According to LDA, BaRhGa in P4/nmm has a theoretical band gap of 0.00 eV.
At the HSE06 level, Sr₂WO₅ in C2/c (biaxially strained by +2.4% in the (001) plane, cell otherwise fixed) shows a theoretical band gap of 3.71 eV. In the lab, unstrained Sr2WO5 (Pna21) shows a band gap of 4.0 eV (powder, UV-vis diffuse reflectance).